Calculated properties

LDA run on trigonal SnSiNSb (No. 156), at a pressure of 4 GPa finished: volume = 21.6 Å³/atom
Tersoff (force field) run on wurtzite Si₀.₅Ge₀.₅ (No. 186), +2% [11̄00] uniaxial strain (remark: without LO-TO splitting) finished: highest zone-center phonon frequency = 444 cm-1; vs expt.: Si0.5Ge0.5 (diamond-type random alloy, Fd-3m): highest zone-centre phonon = 490 cm⁻¹ (film, 300 K, Raman scattering)
PBE run on rock-salt indium antimonide (No. 225) (remark: without LO-TO splitting) finished: highest zone-center phonon frequency = 93 cm-1; vs expt.: InSb (F-43m): highest zone-centre phonon = 179.5 cm⁻¹ (300 K, THz-TDS and far-FTIR reflectivity)
PBEsol run on orthorhombic MgAg₂SiTe₄ (No. 42) finished: volume = 30.4 Å³/atom
WC run on TaNb2N3 (Immm) finished: density of states within about 0.2 eV of the Fermi level = 0.447 states/eV per atom
PBE run on monoclinic Li₂AgF₃ (No. 12) finished: volume = 11.2 Å³/atom
PBEsol run on trigonal HfWVC₃ (No. 164) finished: density of states within about 0.4 eV of the Fermi level = 0.435 states/eV per atom
r2SCAN+rVV10 run on rhombohedral GaBAsSb (No. 160) finished: density of states within about 0.2 eV of the Fermi level = 0.333 states/eV per atom, mean Fermi velocity = 9.470 10⁵ m/s
PBE+U run on orthorhombic Ba₃Gd₂WO₉ (No. 71) finished: largest spin moment on one atom = 6.830 μB
WC run on orthorhombic Fe₂PtNi (No. 47), under biaxial strain of +1.6% in the (010) plane, other dimensions fixed finished: density of states within about 0.2 eV of the Fermi level = 0.648 states/eV per atom, mean Fermi velocity = 3.960 10⁵ m/s, spin polarisation near the Fermi level = -47.30 %, largest spin moment on one atom = 2.708 μB
LDA run on trigonal ordered Mg₀.₅Zn₀.₅Te (No. 156) finished: mean electron effective mass = 0.11 m_e
EAM (force field) run on tetragonal Fe₅Co₂PdNi₂ (No. 123), -1.5% [001] uniaxial strain (remark: doubtful: it relaxed to a cell whose proportions differ from the given one's by over 8%) finished: volume = 11.7 Å³/atom
PET-OMat-S (machine-learned potential) run on trigonal Ga₄AlBN₆ (No. 156) finished: volume = 10.6 Å³/atom
LAK run on trigonal ordered Sn₀.₂₅Si₀.₇₅C (No. 156), biaxially strained by +1.5% in the (0001) plane finished: volume = 12.2 Å³/atom
PET-OMat-S+D3(BJ) (machine-learned potential) run on tungsten disulfide (WS₂), isolated sheet, under an in-plane biaxial strain of +3% finished: lowest optical phonon at the zone centre (negative if imaginary) = 282.5 cm⁻¹
PBEsol run on rhombohedral LaFe₃B₄O₁₂ (No. 155), biaxially strained by -0.75% in the (0001) plane (remark: not the ground state) finished: volume = 10.2 Å³/atom; vs expt.: unstrained LaFe3B4O12 (R32): volume = 10.09 Å³/atom (diffraction)
AM05 run on rhombohedral indium fluoride (InF₃) (No. 167), at a pressure of 10 GPa (remark: without LO-TO splitting) finished: highest zone-center phonon frequency = 564 cm-1
PBEsol run on GeSiO4 (C2221), +1% biaxial strain in the (010) plane finished: lattice constant a = 7.136 Å, lattice constant b = 7.054 Å, lattice constant c = 7.077 Å, density = 3.071 g/cm³, mean distance to the nearest neighbour = 1.648 Å, shortest distance from Si to its first shell of neighbours = 1.628 Å
SevenNet-l3i5 (machine-learned potential) run on tetragonal CuInF₂Cl₂ (No. 99) (remark: doubtful: it includes the strain energy of another functional's geometry) finished: formation energy = -1.30 eV/atom
r2SCAN+D4 run on trigonal Ag₂Al₃ (No. 164), -3% [0001] uniaxial strain finished: density of states within about 0.2 eV of the Fermi level = 0.267 states/eV per atom
PBE run on AgCu5Sn2 (Pm), +0.8% uniaxial strain along [001] finished: volume = 15.6 Å³/atom
r2SCAN run on SnHfO4 (P-421m) finished: mean electron effective mass = 0.43 m_e
revTPSS run on monoclinic magnesium germanium nitride (MgGeN₂) (No. 14), biaxially strained by +2% in the (010) plane finished: mean electron effective mass = 0.23 m_e
PBE run on La2CrNiO6 (R-3) finished: density of states within about 0.2 eV of the Fermi level = 0.581 states/eV per atom, spin polarisation near the Fermi level = 100 %, largest spin moment on one atom = 1.928 μB